## GaAlO3 (No. 160), 0.5 GPa
MS-PBEl results
calculated band gap: 2.26 eV
lab value: GaAlO3 (alloy, R-3c): band gap 6.45 eV (film, XPS energy-loss onset)

## NaGdSe2 (No. 166)
DFT-PBEsol results
mean atomic volume: 25.4 Å3/atom

## Mn2F3I (No. 8)
rVV10 results
remark: not the ground state
magnetization M: 1.67 Bohr magnetons per atom

## Ca2LaBiO6 (No. 12), fixed Ca2LaNbO6 cell
MGGAC results
calculated band gap: 2.88 eV

## VPt2S6 (No. 12)
r2SCAN+D3(BJ) results
ΔH_f: -0.64 eV atom⁻¹

## wurtzite-stannite MgCu2SiSe4, ε_[010] = -2.4%, uniaxial
DFT (r2SCAN) results
maximum first-shell bond length around magnesium: 2.608 Å
mean transverse normal strain: 0.738 %

## Au2Cu2SnSb (I4mm), -1% biaxial strain in the (001) plane
r2SCAN+SOC results
near-Fermi-level density of states (DOS, window half-width ≈ 0.2 eV): 0.303 states/eV per atom

## Al3In2NAs4 (Imm2)
SCAN+rVV10 results
mean atomic volume: 21.6 Å3/atom

## K2NiF4-type Ca2SiO4, +2.4% uniaxial deformation along [110], cell otherwise fixed
PBEsol+D3(BJ) results
average electronic part of the relative permittivity: 3.798
directionally averaged long-wavelength refractive index: 1.949
lab value: unstrained Ca2SiO4 (β (larnite), P21/c): refractive index 1.715 (at 589 nm)

## YPd5Ge (No. 123)
DFT-PBEsol results
near-Fermi-level density of states (DOS, window half-width ≈ 0.2 eV): 0.153 states/eV per atom
Hill shear modulus: 61.43 GPa
isotropic Young's modulus in the Voigt–Reuss–Hill (VRH) scheme: 162.9 GPa
elastic constant C11: 218.8 GPa
elastic constant C12: 137.3 GPa
elastic constant C13: 113.7 GPa

## Ti3Ir2NiAl3 (No. 189), +4.5% biaxial (0001) strain at constant perpendicular cell length
DFT-PBEsol results
near-Fermi-level density of states (DOS, window half-width ≈ 0.2 eV): 0.502 states/eV per atom
strain energy: 72.24 meV atom⁻¹
average in-plane stress (σ_xx + σ_yy)/2 (tensile > 0): 15.86 GPa

## GeSe2 (P63mc), -1.5% biaxial strain in the (0001) plane
rVV10 results
remark: without LO-TO splitting
highest optical phonon frequency at Γ: 250 cm-1

## Zr6AuAg (No. 200)
hybrid DFT (HSE06) results
mean atomic volume: 21.1 Å3/atom

## B2 PdAl (Pm-3m)
WC results
mean atomic volume: 14.3 Å3/atom

## PdGa2 (Fm-3m)
DFT (LDA) results
lowest Γ-point phonon frequency excluding acoustic modes (imaginary reported as negative): 168.2 cm-1

## BaSeBr (No. 71), fixed BaSBr cell
hybrid DFT (HSE06) results
calculated band gap: 2.70 eV